Simulation summary

## ordered In0.5Ga0.5As (Pmc2_1)
PET-MAD-S 1.6 (machine-learned potential) results
average κL at 300 K: 17.19 W m-1 K-1
mean phonon thermal conductivity κph at 300 K, excluding phonon-isotope scattering: 17.27 W m-1 K-1
measured: In0.5Ga0.5As (alloy, F-43m): thermal conductivity 0.05 W/(cm K) (polycrystal, lattice part, minimum of the alloy series)

## příbramite (CuSbSe2) (Pnma)
r2SCAN results
remark: doubtful
average κL at 300 K: 1.528 W m-1 K-1
mean phonon thermal conductivity κph at 300 K, excluding phonon-isotope scattering: 1.533 W m-1 K-1
measured: thermal conductivity 1.49 W/(m K) (300 K)

## AsBe2PSr (I4mm)
PET-OMAD-S (machine-learned potential) results
remark: doubtful
average κL at 300 K: 3.667 W m-1 K-1
lattice thermal conductivity perpendicular to the c axis at 300 K: 4.583 W m-1 K-1
c-axis κ_lat at 300 K: 1.835 W m-1 K-1
mean phonon thermal conductivity κph at 300 K, excluding phonon-isotope scattering: 3.671 W m-1 K-1

## 1T-HfS2 (P-3m1)
PET-OMat-S+D3(BJ) (machine-learned potential) results
average κL at 300 K: 11.05 W m-1 K-1
lattice thermal conductivity perpendicular to the c axis at 300 K: 15.03 W m-1 K-1
c-axis κ_lat at 300 K: 3.087 W m-1 K-1
mean phonon thermal conductivity κph at 300 K, excluding phonon-isotope scattering: 11.12 W m-1 K-1

## potassium tantalum sulfide K3TaS4 (P-43m)
PET-MAD-S 1.6 (machine-learned potential) results
average κL at 300 K: 1.177 W m-1 K-1
mean phonon thermal conductivity κph at 300 K, excluding phonon-isotope scattering: 1.180 W m-1 K-1

## InBN2 (P-4m2), +1.5% biaxial strain in the (110) plane
PET-MAD-S 1.6 (machine-learned potential) results
average κL at 300 K: 26.64 W m-1 K-1
lattice thermal conductivity perpendicular to the c axis at 300 K: 27.83 W m-1 K-1
c-axis κ_lat at 300 K: 24.27 W m-1 K-1
mean phonon thermal conductivity κph at 300 K, excluding phonon-isotope scattering: 26.79 W m-1 K-1

## AlGaN2 (P3m1), 4 + 4 superlattice
PBEsol results
average κL at 300 K: 124.0 W m-1 K-1
lattice thermal conductivity perpendicular to the c axis at 300 K: 158.4 W m-1 K-1
c-axis κ_lat at 300 K: 55.02 W m-1 K-1
mean phonon thermal conductivity κph at 300 K, excluding phonon-isotope scattering: 134.7 W m-1 K-1

## AlPS4 (I-4), under biaxial strain of +1% in the (001) plane
PET-OMat-S (machine-learned potential) results
average κL at 300 K: 7.671 W m-1 K-1
lattice thermal conductivity perpendicular to the c axis at 300 K: 7.655 W m-1 K-1
c-axis κ_lat at 300 K: 7.702 W m-1 K-1
mean phonon thermal conductivity κph at 300 K, excluding phonon-isotope scattering: 7.727 W m-1 K-1

## AlB5N6 (P3m1), under biaxial strain of +2.25% in the (0001) plane
PET-OMAD-S (machine-learned potential) results
average κL at 300 K: 138.2 W m-1 K-1
lattice thermal conductivity perpendicular to the c axis at 300 K: 174.6 W m-1 K-1
c-axis κ_lat at 300 K: 65.48 W m-1 K-1
mean phonon thermal conductivity κph at 300 K, excluding phonon-isotope scattering: 163.0 W m-1 K-1

## ordered Cd0.5Zn0.5O (C222)
PET-MAD-S 1.6 (machine-learned potential) results
average κL at 300 K: 9.832 W m-1 K-1
mean phonon thermal conductivity κph at 300 K, excluding phonon-isotope scattering: 10.19 W m-1 K-1

## AlAsInP (Pmm2), under biaxial strain of +1% in the (001) plane
PET-OMAD-S (machine-learned potential) results
average κL at 300 K: 21.57 W m-1 K-1
mean phonon thermal conductivity κph at 300 K, excluding phonon-isotope scattering: 21.62 W m-1 K-1

## rhombohedral BN, at a pressure of 4.5 GPa
rev-vdW-DF2 results
remark: doubtful: two programs disagree under rev-vdW-DF2
average κL at 300 K: 337.2 W m-1 K-1
lattice thermal conductivity perpendicular to the c axis at 300 K: 492.3 W m-1 K-1
mean phonon thermal conductivity κph at 300 K, excluding phonon-isotope scattering: 394.9 W m-1 K-1
measured: BN (h-BN, P63/mmc) at ambient pressure: thermal conductivity 390 W/(m K) (in the basal plane, 298 K); BN (phase not stated) at ambient pressure: thermal conductivity 60 W/(m K) (ceramic, 298 to 373 K)

## ZnTe (F-43m), +2.25% shear strain between [110] and [001]
r2SCAN results
average κL at 300 K: 19.08 W m-1 K-1
mean phonon thermal conductivity κph at 300 K, excluding phonon-isotope scattering: 19.96 W m-1 K-1
measured: unstrained ZnTe (F-43m): thermal conductivity 18 W/(m K) (300 K)

## AsGa3P2 (P3m1), under biaxial strain of -1.5% in the (0001) plane
PET-OMAD-S (machine-learned potential) results
average κL at 300 K: 34.12 W m-1 K-1
lattice thermal conductivity perpendicular to the c axis at 300 K: 36.28 W m-1 K-1
c-axis κ_lat at 300 K: 29.80 W m-1 K-1
mean phonon thermal conductivity κph at 300 K, excluding phonon-isotope scattering: 35.17 W m-1 K-1

## cubic AlN (F-43m), under biaxial strain of +1.5% in the (001) plane
PET-OMat-S (machine-learned potential) results
average κL at 300 K: 241.2 W m-1 K-1
lattice thermal conductivity perpendicular to the c axis at 300 K: 244.1 W m-1 K-1
c-axis κ_lat at 300 K: 235.4 W m-1 K-1
mean phonon thermal conductivity κph at 300 K, excluding phonon-isotope scattering: 241.6 W m-1 K-1
measured: unstrained AlN (P63mc): thermal conductivity 180 W/(m K) (substrate ceramic); unstrained AlN (hexagonal, P63mc): thermal conductivity 285 W/(m K); unstrained AlN (wurtzite, P63mc): thermal conductivity 180 W/(m K) (ceramic)

## 2H-AlP
r2SCAN results
average κL at 300 K: 98.74 W m-1 K-1
lattice thermal conductivity perpendicular to the c axis at 300 K: 101.6 W m-1 K-1
c-axis κ_lat at 300 K: 93.10 W m-1 K-1
mean phonon thermal conductivity κph at 300 K, excluding phonon-isotope scattering: 98.74 W m-1 K-1
measured: AlP (sphalerite, F-43m): thermal conductivity 92 W/(m K) (300 K); AlP (zincblende, F-43m): thermal conductivity 90 W/(m K) (298 K)

## zircon-type O4VY
r2SCAN results
average κL at 300 K: 9.334 W m-1 K-1
lattice thermal conductivity perpendicular to the c axis at 300 K: 8.216 W m-1 K-1
c-axis κ_lat at 300 K: 11.57 W m-1 K-1
mean phonon thermal conductivity κph at 300 K, excluding phonon-isotope scattering: 9.345 W m-1 K-1
measured: thermal conductivity 8.9 W/(m K) (in the basal plane, 295 K, quasi-one-dimensional flash method), thermal conductivity 12.1 W/(m K) (along c, 295 K, quasi-one-dimensional flash method)

## ordered MgSe0.5S0.5 (P3m1), 3/3 superlattice
PET-OMAD-S (machine-learned potential) results
average κL at 300 K: 7.801 W m-1 K-1
lattice thermal conductivity perpendicular to the c axis at 300 K: 9.688 W m-1 K-1
c-axis κ_lat at 300 K: 4.027 W m-1 K-1
mean phonon thermal conductivity κph at 300 K, excluding phonon-isotope scattering: 8.105 W m-1 K-1

## wurtzite MgTe
r2SCAN results
average κL at 300 K: 16.14 W m-1 K-1
lattice thermal conductivity perpendicular to the c axis at 300 K: 15.07 W m-1 K-1
c-axis κ_lat at 300 K: 18.27 W m-1 K-1
mean phonon thermal conductivity κph at 300 K, excluding phonon-isotope scattering: 17.04 W m-1 K-1

## zincblende SZn (F-43m)
PET-OMat-S+D3(BJ) (machine-learned potential) results
average κL at 300 K: 42.58 W m-1 K-1
mean phonon thermal conductivity κph at 300 K, excluding phonon-isotope scattering: 50.40 W m-1 K-1
measured: thermal conductivity 27 W/(m K) (cubic, single crystal, undoped)

## ordered Cd0.6Hg0.4Te (I-4m2)
r2SCAN results
remark: doubtful: two programs disagree under PBEsol
average κL at 300 K: 1.202 W m-1 K-1
lattice thermal conductivity perpendicular to the c axis at 300 K: 1.286 W m-1 K-1
mean phonon thermal conductivity κph at 300 K, excluding phonon-isotope scattering: 1.205 W m-1 K-1

## lithium oxide Li2O (Fm-3m)
PET-OMat-S (machine-learned potential) results
average κL at 300 K: 20.06 W m-1 K-1
mean phonon thermal conductivity κph at 300 K, excluding phonon-isotope scattering: 20.76 W m-1 K-1

## AsB2P (R3m), 4/4 superlattice
r2SCAN results
average κL at 300 K: 298.7 W m-1 K-1
lattice thermal conductivity perpendicular to the c axis at 300 K: 400.3 W m-1 K-1
c-axis κ_lat at 300 K: 95.37 W m-1 K-1
mean phonon thermal conductivity κph at 300 K, excluding phonon-isotope scattering: 323.7 W m-1 K-1

## ordered Si0.5Ge0.5 (Iba2)
PET-MAD-S 1.6 (machine-learned potential) results
remark: metallic, and in good metals electrons carry most of the heat; the lattice part leaves out scattering by electrons, so may be too high
average κL at 300 K: 18.38 W m-1 K-1
mean phonon thermal conductivity κph at 300 K, excluding phonon-isotope scattering: 19.54 W m-1 K-1